DFT results

TeAsI (space group P2₁/m), ultrathin sheet, 1 monolayer by DFT (LDA) => computed bandgap energy 1.21 eV
Ti₃SnO₈ (space group Immm) by r2SCAN0 => computed bandgap energy 4.53 eV
Cu4ZrS4 (space group I-42m), (001) surface, 21.4 Å film by DFT-HSE06 => computed bandgap energy 2.36 eV
In₄GaAsSb₄ (space group Imm2), (010) facet, film 9.0 angstroms in thickness by HISS => computed bandgap energy 1.24 eV
Ag₂NiAu (space group Cmmm) by HISS => computed bandgap energy 0.00 eV
Mg3Au2Ag2 (space group R-3m), (0001) surface, 20.1 Å film by vdW-DF3-opt1 => computed bandgap energy 0.00 eV
ZrSe₂Cl₂ (space group C2/m) by HSE12 => computed bandgap energy 2.23 eV
Sr₈Si₃GeO₁₆ (space group P1) by DFT-HSE06 => computed bandgap energy 6.02 eV
ZnAlNO (space group Pca21), (100) surface, 5.5 Å film by DFT-r2SCAN => computed bandgap energy 2.53 eV
AuAg₄Al (space group Cmmm), (100) facet, film 7.8 angstroms in thickness by HSE03 => computed bandgap energy 0.00 eV
MgHgTe₂ (space group Pmn2₁), (100) facet, film 4.6 angstroms in thickness by HISS+SOC => computed bandgap energy 2.83 eV
Sc₄TiIn₅ (space group P4/mmm), (110) facet, film 4.4 angstroms in thickness by HISS => computed bandgap energy 0.00 eV
Ba2PdSn6 (space group P-3m1), (10-10) surface, 5.9 Å film by DFT-r2SCAN => computed bandgap energy 0.00 eV
BaIr4In6, (001) film, about 10 Å thick (on the ordered crystal's own axes) by DFT-HSE06 => computed bandgap energy 0.00 eV
RbBeCl₃ (space group Cmc2₁), (010) facet, film 13.7 angstroms in thickness by DFT (LDA) => computed bandgap energy 4.56 eV
Pt₂AuCu (space group P6₃/mmc), (11-20) facet, film 4.1 angstroms in thickness by DFT-HSE06 => computed bandgap energy 0.00 eV
ZrNi₂Sn (space group P6₃/mmc) by PBEsol+DMFT => computed bandgap energy 0.00 eV; vs observed: ZrNi2Sn (Heusler, Fm-3m): band gap = 0 eV (a metal, no gap)
HfNiSi₃ (space group Cmmm), (100) facet, film 5.8 angstroms in thickness by DFT-HSE06 => computed bandgap energy 0.00 eV
Cd₄SeS₃ (space group Amm2) by DFT-r2SCAN => computed bandgap energy 1.48 eV
Cd₂ZnSe₃ (space group P3m1) by HISS => computed bandgap energy 1.98 eV; vs observed: Cd2ZnSe3 (alloy, P63mc): band gap = 1.99 eV (295 K, photoluminescence)
MgCu₂Zn₄ (space group R-3m) by DFT (LDA) => computed bandgap energy 0.00 eV
Pb₂Sn₄TeSSe₄ (space group Cmmm) by DFT-HSE06 => computed bandgap energy 0.00 eV
LaNiBi (space group F-43m) by HSEsol => computed bandgap energy 0.57 eV
La₇LuSi₈O₂₈ (space group P1) by DFT-HSE06 => computed bandgap energy 6.22 eV